Li4I3Br in Pm-3m by PBEsol → density 4.155 g/cm³, mean NN distance 2.900 Å, a 5.801 Å, mean Br–neighbor distance (6 nearest neighbors) 2.900 Å, mean I–neighbor distance (6 nearest neighbors) 2.900 Å
PbZnS2 in P-4m2 by PBEsol → density 5.405 g/cm³, mean NN distance 2.471 Å, a 4.034 Å, c-axis lattice parameter 6.357 Å, Pb-site bond length averaged over the 4 nearest neighbours 2.811 Å
PbCN2 in R-3m by PBEsol → density 6.043 g/cm³, mean NN distance 1.582 Å, a 3.926 Å, c-axis lattice parameter 15.27 Å, Pb-site bond length averaged over the 6 nearest neighbours 2.617 Å; vs experimental value: PbCN2 (Pnma): density = 6.6 g/cm³ (293 K)
Cd3SnS4 in P4/mmm by PBEsol → density 5.872 g/cm³, mean NN distance 2.688 Å, a 3.890 Å, c-axis lattice parameter 10.91 Å, S-site bond length averaged over the 6 nearest neighbours 2.744 Å
Mg4Te3Se in Cm by PBEsol → density 3.691 g/cm³, mean NN distance 2.684 Å, a 16.44 Å, unit cell dimension b 4.484 Å, c-axis lattice parameter 7.736 Å, lattice parameter β (conventional cell) 118.1 °
Hf2TaC2N in P3m1 by PBEsol → density 13.78 g/cm³, mean NN distance 2.234 Å, a 3.204 Å, c-axis lattice parameter 7.808 Å, Ta-site bond length averaged over the 6 nearest neighbours 2.225 Å
YSc2GaN4 in Cmmm by r2SCAN → density 5.366 g/cm³, mean NN distance 2.231 Å, a 6.338 Å, unit cell dimension b 9.278 Å, c-axis lattice parameter 3.205 Å, Ga-site bond length averaged over the 6 nearest neighbours 2.214 Å
K3AgBr4 in Pm-3m by PBEsol → density 3.608 g/cm³, mean NN distance 3.153 Å, a 6.306 Å, mean Ag–neighbor distance (6 nearest neighbors) 3.153 Å, mean K–neighbor distance (6 nearest neighbors) 3.153 Å
Ca2AsCl in R-3m by PBEsol → density 3.068 g/cm³, mean NN distance 2.906 Å, a 4.224 Å, c-axis lattice parameter 20.02 Å, Cl-site bond length averaged over the 6 nearest neighbours 3.065 Å
Sm-type Li by PBEsol → density 0.571 g/cm³, mean NN distance 3.048 Å, a 3.064 Å, c-axis lattice parameter 22.34 Å, minimum distance from Li to any other atom 3.048 Å; vs experimental value: a = 3.101, c = 22.765 Å (9-layer polytype, polycrystal, 20 K, neutron powder diffraction by Berliner et al.); Li (bc cubic, Im-3m): density = 0.534 g/cm³ (293 K)
Mg4AgPd3Sb4 in P-43m by PBEsol → density 6.667 g/cm³, mean NN distance 2.724 Å, a 6.316 Å, mean Pd–neighbor distance (8 nearest neighbors) 2.719 Å, mean Ag–neighbor distance (8 nearest neighbors) 2.784 Å
D022 TiAl3 by PBEsol → density 3.435 g/cm³, mean NN distance 2.699 Å, a 3.817 Å, c-axis lattice parameter 8.546 Å, Al-site bond length averaged over the 12 nearest neighbours 2.810 Å; vs experimental value: density = 3.36 g/cm³, a = 3.849 Å (tetragonal)
HgZn2S3 in I-4m2 by PBEsol → density 5.595 g/cm³, mean NN distance 2.363 Å, a 3.887 Å, c-axis lattice parameter 16.79 Å, Hg-site bond length averaged over the 4 nearest neighbours 2.530 Å
W3Cu in Pm-3m by PBEsol → density 17.47 g/cm³, mean NN distance 2.744 Å, a 3.881 Å, Cu-site bond length averaged over the 12 nearest neighbours 2.744 Å
Ti2ZrC3 in I4/mmm by PBEsol → density 5.634 g/cm³, mean NN distance 2.137 Å, a 3.148 Å, c-axis lattice parameter 13.26 Å, Zr-site bond length averaged over the 6 nearest neighbours 2.245 Å
ZnSe in P63/mmc by r2SCAN → density 6.312 g/cm³, mean NN distance 2.668 Å, a 3.783 Å, c-axis lattice parameter 6.128 Å, minimum distance from Zn to any other atom 2.668 Å; vs experimental value: ZnSe (zincblende, F-43m): density = 5.262 g/cm³